Computed values

crystal  symmetry  theory  result  measured
orthorhombic germanium(II) selenide  -  r2SCAN+rVV10  volume 23.3 Å³ per atom  volume = 22.57 Å³/atom (diffraction)
tetragonal LiYO2  I41/amd  DFT-PBE  hole mass in the heaviest direction 36.92 mₑ; density-of-states mass of the holes 6.20 mₑ; holes' distance to the next band at their edge 0.00 eV; holes' least distance to the next band, among the states near their edge 0.00 eV  -
Li4BN5  P4/mmm  the learned potential PET-MAD, at its own relaxed structure and not DFT's  volume in a learned potential, at its own relaxed structure 12.32 Å³ per atom; formation energy in a learned potential, at its own relaxed structures -0.635 eV per atom; energy above rivals in a learned potential, at its own relaxed structures 43 meV per atom  -
Ba2TiTeO6  Fm-3m  hybrid DFT (HSE06)  formation energy -2.42 eV per atom  -